We ran TPSS on Ag₂SiSeTe₂ (Cmc2₁) and found that its reciprocal of the direction-averaged inverse hole effective mass is 0.577 m₀.

We ran rev-vdW-DF2 on Sc₄Se₄TeS (C2/m) (remark: doubtful) and found that its electron band mass is 0.60 m₀.

When Al2B2P3As (P3m1) is calculated with GGA-PBEsol, the elastic stiffness coefficient c44 is 39.05 GPa, the ν_VRH is 0.275, the empirical Vickers hardness estimate is 8.133 GPa, the longitudinal sound velocity vl (polycrystalline) is 7.462 km s⁻¹, the shear sound speed (polycrystalline) is 4.157 km s⁻¹ and the ΘD (elastic) is 544.5 K.

When Bi₂Se₂Te (R3m) (+1% biaxial strain in the (0001) plane) is calculated with HSE06+D3, the lattice parameter a is 4.252 Å, the c-axis lattice parameter is 29.70 Å, the ρ is 7.537 g/cm³, the average nearest-neighbor distance is 2.969 Å, the smallest first-neighbour distance of selenium is 2.871 Å and the longest Se–neighbour distance in the first coordination sphere is 3.102 Å. Experimentally, unstrained Bi2Se2Te (tetradymite structure, R-3m) has a density of 7.94 g/cm³ (from X-ray cell).

When MnAlSi (Pnma) is calculated with HSE, the calculated Eg is 1.98 eV.

We ran rVV10 on CH₆F₆N₃As (R3̄m) and found that its lowest zone-center optical phonon frequency (negative if imaginary) is 49.57 cm⁻¹.

When Ba₂ZnBi₂ (Ibam) (-1.2% uniaxial strain along [010]) is calculated with MACE-MPA-0 (machine-learned potential), the energy relative to the unstrained structure is 0.917 meV per atom and the σ (uniaxial, tension positive) is -0.640 GPa.

We ran GGA-PBEsol on Cs2HAuCl6 (I4/mmm) (remark: doubtful) and found that its reciprocal of the direction-averaged inverse hole effective mass is 1.873 m₀.

We ran SevenNet-0 (machine-learned potential) on KNaTa₂O₆ (Amm2) and found that its mean atomic volume is 12.9 A^3/atom.

When La₆FeCoC₈ (P1̄) is calculated with HSE, the mean atomic volume is 16.9 A^3/atom.

We ran r2SCAN+D3(BJ) on Ti₂I₅Br (Amm2) (+3% biaxial strain in the (001) plane, other dimensions held) and found that its calculated direct gap Eg,dir is 0.453 eV.

We ran SCAN on TlGaF₆ (R3̄) and found that its calculated Eg is 3.48 eV.

We ran HSE on AuAs₃O₈ (C2/m) and found that its calculated Eg is 1.83 eV.

When Ru₃Al₂Si (Cmmm) (+4.5% biaxial strain in the (100) plane, other dimensions held) is calculated with r2SCAN+rVV10, the calculated Eg is 0.00 eV.

When Sc₃Ga₂N₅ (I4̄m2) (-3.6% biaxial strain in the (001) plane) is calculated with GGA-PBEsol, the mean atomic volume is 12.6 A^3/atom.

When LaAu₂CdGa₂ (P3̄m1) (+3% uniaxial strain along [0001]) is calculated with mBEEF, the calculated Eg is 0.00 eV.

We ran PET-OMat-S (machine-learned potential) on MoNi₄Cu (I422) and found that its formation energy is 0.38 eV atom⁻¹.

When D019 Ti₃Sn (P6₃/mmc) (+0.75% uniaxial strain along [0001]) is calculated with r²SCAN, the lattice parameter a is 5.881 Å, the c-axis lattice parameter is 4.788 Å, the ρ is 6.075 g/cm³, the average nearest-neighbor distance is 2.916 Å, the smallest first-neighbour distance of titanium is 2.909 Å and the longest Ti–neighbour distance in the first coordination sphere is 2.972 Å. As measured, unstrained Ti3Sn (D0_19, Ni3Sn type, P63/mmc) has a = 5.916, c = 4.764 Å. As measured, unstrained Ti3Sn (P63/mmc) has a density of 6 g/cm³.

We ran HSE on NaLa₂TaO₆ (P2₁/c) (-1.5% biaxial strain in the (001) plane) and found that its mean atomic volume is 13.7 A^3/atom.

When CdTiO3 (Pnma) is calculated with evGW0@r2SCAN, the calculated Eg is 3.85 eV. When it is measured, the band gap is 2.8 eV (powder, diffuse reflectance).

We ran Stillinger-Weber (force field) on Cd2ZnSe2Te (P3m1) (remark: without LO-TO splitting) and found that its maximum zone-center phonon frequency (no LO-TO splitting) is 298 cm⁻¹.

We ran GGA-PBEsol on Sc₃BiO (Pm3̄m) (remark: without LO-TO splitting) and found that its maximum zone-center phonon frequency (no LO-TO splitting) is 409 cm⁻¹.

When C18H12 (C2/c) is calculated with DFT-LDA, the calculated direct gap Eg,dir is 2.490 eV. In experiments on it, the optical gap is 3.3 eV (20 K, transmission EELS).

We ran DFT-LDA on SrFe₂Se₆ (P3̄1m) (remark: doubtful: the cell's symmetry or starting geometry may have kept it from a lower structure) and found that its net magnetic moment μ is 0.11 μB/atom.